According to r2SCAN+rVV10, Cs4ThNp3Se8 (R-3m, #166) has a calculated band gap of 0.0 eV.
At the r2SCAN level, LiBa2CuP2 (P-6m2, #187) shows a calculated band gap of 0.6 eV.
According to HSE06, SrNiF4 (I4/mcm, #140) has a calculated band gap of 4.9 eV.
At the HSE06 level, Ba2TiRuO6 (Fm-3m) shows a calculated band gap of 0.5 eV.
According to HSE06, Ca4SiP4 (P4_2/nmc, #137) has a calculated band gap of 1.2 eV.
According to HSE06, C7H14N4O5S (P1, #1) has a calculated band gap of 4.9 eV.
At the r2SCAN level, La2ZnSi (Fm-3m, #225) shows a calculated band gap of 0.0 eV.
According to HSE06, Y3GaO6 (Cmc21) has a calculated band gap of 5.5 eV. Experimentally, it has a band gap of 5.49 eV (powder, UV-visible absorption).
According to HSE06, K3Mn(AsO4)2 (C2/m, #12) has a calculated band gap of 3.0 eV.
At the HSE06 level, CaYCuTeSe2 (Cmcm, #63) shows a calculated band gap of 1.5 eV.
According to HSE06, C6H10Cu2N20 (P2_1/c, #14) has a calculated band gap of 2.6 eV.
At the HSE06 level, bradleyite (Na3Mg(CO3)(PO4)) shows a calculated band gap of 6.5 eV.
According to HSE06, Sr2Sn (Pnma, #62) has a calculated band gap of 0.6 eV.
According to r2SCAN+rVV10, CaSn2Sb2 (Cmcm, #63) has a calculated band gap of 0.0 eV.
According to HSE06, AgSeS5 (P-1) has a calculated band gap of 0.9 eV.
At the HSE06 level, PbPdCl4 (I-4m2, #119) shows a calculated band gap of 2.5 eV.